B2AsN [P-4m2, #115] / PET-OMAD-S+D3(BJ) (machine-learned potential) / Voigt–Reuss–Hill shear modulus: 140.2 GPa / polycrystalline Young's modulus (Hill): 340.4 GPa / enthalpy of mixing ΔH_mix from the F-43m end members BAs and BN: 704.4 meV/atom / νH: 0.213 / isotropic aggregate VP: 8.846 km/s / polycrystalline transverse sound velocity: 5.339 km/s
TaAsP [C2/m, #12], (1 0 0) surface, 11.9 Å film / PBEsol / work function Φ: 4.7 eV
bcc Ta, (1 1 1) surface, 6.6 Å film / PBEsol / work function Φ: 3.9 eV [experiment: work function = 4 eV (bcc, single crystal, (111) face, thermionic emission)]
InBTeF4 [F-43m], neutral Te-on-In antisite, 28-atom cell, from the pure elements / r²SCAN / defect formation energy: 1.5 eV
SnZnN2 [P-6m2, #187], neutral interstitial O atom (O_i), 32-atom cell, from the pure elements / PBE / defect formation energy: -0.2 eV
Hf3TiC2N2 [P4mm] / PET-OMAD-S (machine-learned potential) / average volume per atom: 11 Å³/atom
NiSO [R3m, #160] / rev-vdW-DF2 / average volume per atom: 13 Å³/atom
α-Sn [Fd-3m], (110) surface, 6.9 Å film, hydrogen-capped / LDA / ionisation energy: 4.6 eV
ZnMgCd2Te4 [I-4, #82], Cd-site Al (Al_Cd) (site 2 of 2), 1 in 8 / PBE (remark: doubtful) / M_tot per cell: 0.250 μB / maximum local spin moment: 0.050 μB
CrVAs2 [Pmc2_1, #26] / PET-OMat-S (machine-learned potential) / average volume per atom: 15 Å³/atom
marcasite-type RuSb2, (1 0 0) surface, 15.0 Å film / PBE / γ_surf: 1.6 J m-2
CoMgO2 [Pc, #7] / PBEsol / maximum local spin moment: 2.113 μB
GaIn4P5 [R3m, #160], (11-20) surface, 4.2 Å film / PBE / CBM depth below vacuum: 3.6 eV
SnMg2Br6, isolated sheet / PBEsol+D3(BJ) / calculated largest eigenvalue gap in the neighborhood of the Fermi level: 2.926 eV / calculated energy gap between occupied and unoccupied states: 2.926 eV
GeSi2C2Sn [Imm2, #44], (1 0 0) surface, 7.8 Å film / PBEsol / mean nearest-neighbour (NN) spacing: 2.012 Å / film thickness t from the outermost nuclear positions: 6.730 Å / minimum distance between any two atoms: 1.779 Å
α-quartz SiO2 [P3121] / PBE0@PBE / calculated direct band gap: 8.745 eV [experiment: SiO2 (P42/mnm): optical gap = 8.75 eV (single crystal, 290 K, optical absorption threshold)]
α-SnO [P4/nmm, #129], isolated sheet, 3 layers / optB88-vdW / ionisation energy: 4.5 eV [experiment: SnO (P4/nmm): ionisation energy = 4.65 eV (film, p-type, measured in air, photoelectron spectroscopy in air)]
Ni2GeSi [Pmm2, #25], (1 1 0) surface, 4.5 Å film / PBE / mean density of states in a window of roughly ±0.2 eV centred on EF: 0.411 states/eV per atom
MgAl2 [Cmcm] / r²SCAN / mean density of states in a window of roughly ±0.2 eV centred on EF: 0.388 states/eV per atom
Ti2Hf [C2/m, #12], (1 1 0) surface, 8.6 Å film / PET-OMat-S (machine-learned potential) / γ_surf: 1.8 J m-2
ZnCdGaAl3O8 [R3m], neutral Zn-on-Al antisite, 28-atom cell, from the pure elements / PBEsol / defect formation energy: 5.7 eV
TaAsBr, neutral vacancy on the Ta sublattice (V_Ta) in a sheet, 36-atom cell / r²SCAN (remark: doubtful) / work function Φ: 4.3 eV
WTa2Si6 [C222, #21], (0 0 1) surface, 19.6 Å film / PBE / work function Φ: 4.0 eV
Mo2W2TaN5 [P-6m2, #187] / PBEsol / mean density of states in a window of roughly ±0.4 eV centred on EF: 0.499 states/eV per atom